Calculated properties

We ran DFT (LDA) on a nanosheet of orthorhombic GeS (4 layers) and found that its ionisation energy is 5.11 eV. Experimentally, GeS (orthorhombic (GeS-type, Pnma)) has an ionisation energy of 5.7 eV (photoemission). We ran DFT-r2SCAN on the neutral H interstitial in ordered CdAs0.5P1.5 in #5 (24-atom cell, from the pure elements) (remark: doubtful: it includes the strain energy of another functional's geometry) and found that its energy of formation is 1.40 eV. We ran PET-MAD-S 1.6 (machine-learned potential) on a neutral As interstitial in GaIn2PAs2 in #156 (24-atom cell, from the pure elements) and found that its energy of formation is 2.48 eV. When the ordered InP0.5Sb0.5 (11-20) surface in #166 (5.9 Å film) is calculated with DFT-PBEsol (remark: doubtful), the density of electronic states g(E) within roughly 0.2 eV on either side of the Fermi level is 0.658 states/eV per atom. When a (110) film of FePt (about 8 Å thick, with Ni for the outermost Fe) is calculated with DFT-PBE, the E_vac − EF is 5.03 eV. We ran DFT-PBEsol on the TlScSe2 (11-20) surface in #166 (7.8 Å film) and found that its ionisation energy is 4.80 eV. When ScSbSTe2 in #8 is calculated with PBE+D3(BJ), the average interlayer distance d is 9.748 Å. When the rock-salt LiCl (110) surface in #225 (3.6 Å film) is calculated with HSE06@PBE, the calculated energy band gap is 6.52 eV. When bulk LiCl (rock salt, Fm-3m) is measured, the band gap is 9.4 eV (mostly low-temperature values). We ran PBE+D3(BJ) on Pt3Se4S2 in #146 and found that its a-axis length is 6.422 Å, its lattice constant c is 14.28 Å, its D_calc is 9.428 g/cc, its average nearest-neighbour interatomic distance is 2.465 Å and its average interlayer distance d is 4.760 Å. When the NiPdGeSi (110) surface in #25 (9.4 Å film) is calculated with DFT-PBE, the average nearest-neighbour interatomic distance is 2.385 Å, the slab thickness d between the centres of the outermost atoms is 7.451 Å and the minimum interatomic distance is 2.290 Å. When a neutral vacant S site in 2H-TaS2 (24-atom cell, S-rich) is calculated with DFT-PBE (remark: doubtful: it includes the strain energy of another functional's geometry), the energy of formation is 2.42 eV. When YScIn2N4 in Pmm2 is calculated with DFT-r2SCAN, the E_f is -1.01 eV per atom.